crystal & symmetry & case & functional & remark & result & expt. \\
\hline
CsCl-type AuLi & - & +1.5% shear strain between [001] and [110] & AM05 & doubtful & mean Fermi velocity ⟨v$_{F}$⟩ 8.756 10⁵ m/s & - \\
SnCd$_{3}$Te$_{4}$ & Pm$\bar{3}$m & - & WC & - & density of states within about 0.2 eV of the Fermi energy 0.210 states/eV per atom & - \\
TiNbSnSrO$_{6}$ & F$\bar{4}$3m & +1.5% biaxial strain in the (001) plane, other dimensions held & WC & - & density of states within about 0.2 eV of the Fermi energy 0.274 states/eV per atom & - \\
Mn$_{2}$SSe & P$\bar{6}$m2 & +2% uniaxial strain along [1-100] & LAK & - & maximum atom-resolved spin moment 4.167 μ_B & - \\
Cr$_{2}$SeTe & Amm2 & -2.25% biaxial strain in the (100) plane, other dimensions held & GGA-PBEsol & - & magnetization M 0.00 μB per atom & - \\
AlRu$_{8}$Ti$_{3}$ & R3m & - & r²SCAN & - & density of states within about 0.4 eV of the Fermi energy 1.064 states/eV per atom & - \\
SrPbTi2O6 & I-42m & - & PBEsol+U & doubtful & direction-averaged hole mass m$_{h}$ (harmonic mean) 1.506 m₀ & - \\
Co$_{2}$Fe$_{2}$Mn & Fmmm & -1% biaxial strain in the (001) plane & GGA-PBE & - & density of states within about 0.2 eV of the Fermi energy 1.356 states/eV per atom; DOS spin polarization near E$_{F}$ -16.51 %; maximum atom-resolved spin moment 2.295 μ_B; strain energy E$_{s}$ 2.790 meV/atom; average in-plane stress (tensile positive) -4.053 GPa & - \\
PbTa$_{2}$Si & Pmn2$_{1}$ & - & GGA-PBE & - & heat of formation 0.38 eV/atom & - \\
Nb4CN3 & Pmm2 & - & GGA-PBE & - & a 3.014 Å; cell parameter along the b axis 11.02 Å; c-axis lattice parameter 5.213 Å; crystallographic density D$_{x}$ 8.161 g/cm³; average nearest-neighbor distance 2.202 Å & - \\
In3AlP4 & R3m & +2% biaxial strain in the (0001) plane & GGA-PBEsol & - & a 4.165 Å; c-axis lattice parameter 39.58 Å; crystallographic density D$_{x}$ 4.149 g/cm³; average nearest-neighbor distance 2.491 Å; minimum first-shell coordination distance d$_{min}$ of P 2.360 Å; longest P bond length in the first coordination shell 2.562 Å & - \\
PtSb & P63/mmc & on the lattice of PtBi & GGA-PBE & without LO-TO splitting & ω$_{max}$(Γ) 154 cm-1 & - \\
KBH8O7 & P-1 & - & PBE+D3(BJ) & doubtful & direction-averaged hole mass m$_{h}$ (harmonic mean) 6.830 m₀ & - \\
L12 Ga$_{3}$Lu & - & +1.5% uniaxial strain along [111] & BLYP & - & atomic volume 20.4 Å^3/atom & unstrained Ga3Lu (Pm-3m): volume 18.11 Å³/atom (diffraction) \\
ε-FeSi & P2$_{1}$3 & - & CHGNet 0.3.0 (machine-learned potential) & without LO-TO splitting & ω$_{max}$(Γ) 216 cm-1 & highest zone-centre phonon 454 cm⁻¹ (cubic B20, single crystal, 4 K, far-infrared reflectivity) \\
Nb$_{2}$WC$_{3}$ & P$\bar{3}$m1 & +2% biaxial strain in the (0001) plane, other dimensions held & GGA-PBEsol & - & density of states within about 0.2 eV of the Fermi energy 0.426 states/eV per atom & - \\
MgCd2ZnO4 & Pm & - & revTPSS & - & direction-averaged hole mass m$_{h}$ (harmonic mean) 0.361 m₀ & - \\
Pb$_{4}$SSe$_{2}$Te & P3m1 & - & GGA-PBEsol & - & atomic volume 36.1 Å^3/atom & - \\
cubic GaN & - & +2.4% biaxial strain in the (001) plane, other dimensions held & PBE+D3(BJ)-ATM & without LO-TO splitting & ω$_{max}$(Γ) 495 cm-1 & unstrained GaN (F-43m): highest zone-centre phonon 552 cm⁻¹ \\
HgCd$_{4}$Se$_{2}$Te$_{3}$ & Imm2 & +1% biaxial strain in the (100) plane, other dimensions held & r²SCAN & - & strain energy E$_{s}$ 1.942 meV/atom; average in-plane stress (tensile positive) 0.957 GPa & - \\
hexagonal WS$_{2}$ & - & -1.5% biaxial strain in the (0001) plane & r2SCAN+rVV10 & - & lowest ω$_{opt}$(Γ) (< 0 if imaginary) 25.32 cm-1 & - \\
PbSe & - & 2D sheet & MACE-MPA-0 (machine-learned potential) & - & lowest ω$_{opt}$(Γ) (< 0 if imaginary) 32.33 cm-1 & - \\
ZrO2 & P42/nmc & +1.5% shear strain between [001] and [100] & GGA-PBE & - & lowest ω$_{opt}$(Γ) (< 0 if imaginary) 75.56 cm-1 & - \\
YIn$_{2}$ScN$_{4}$ & P3m1 & - & GGA-PBE & - & heat of formation -0.76 eV/atom & - \\
Hf3GeO8 & Pmm2 & at 3 GPa & GGA-PBEsol & - & a 3.473 Å; cell parameter along the b axis 6.994 Å; c-axis lattice parameter 5.204 Å; crystallographic density D$_{x}$ 9.669 g/cm³; average nearest-neighbor distance 1.946 Å; minimum first-shell coordination distance d$_{min}$ of Ge 1.833 Å & - \\
cubic CsPbF3 & Pm-3m & +0.75% biaxial strain in the (001) plane & PBE+D3 & doubtful & lowest ω$_{opt}$(Γ) (< 0 if imaginary) 20.58 cm-1 & - \\
Ti$_{2}$ZrBa$_{3}$O$_{9}$ & Amm2 & -2% uniaxial strain along [100] & GGA-PBE & - & a 4.019 Å; cell parameter along the b axis 17.64 Å; c-axis lattice parameter 5.915 Å; crystallographic density D$_{x}$ 5.885 g/cm³; average nearest-neighbor distance 2.114 Å; minimum first-shell coordination distance d$_{min}$ of Zr 2.027 Å & - \\
MoWSe$_{3}$Te & - & 2D sheet & HSE & - & calculated min. direct gap 1.848 eV & - \\
alpha-SrSi$_{2}$ & - & -1.5% biaxial strain in the (111) plane & GGA-PBEsol & - & lowest ω$_{opt}$(Γ) (< 0 if imaginary) 63.68 cm-1 & - \\
Cd$_{4}$Mg$_{2}$S$_{3}$Te$_{3}$ & P3m1 & - & PBE0@PBE & - & calculated min. direct gap 1.758 eV & - \\
HfSrO$_{3}$ & R3m & at 20 GPa & B3LYP & - & calculated min. direct gap 6.075 eV & HfSrO3 (Pnma): band gap 6.1 eV (film, spectroscopic ellipsometry) \\
Zr$_{2}$SrBaO$_{6}$ & Pmm2 & - & r²SCAN & doubtful & direction-averaged hole mass m$_{h}$ (harmonic mean) 1.315 m₀ & - \\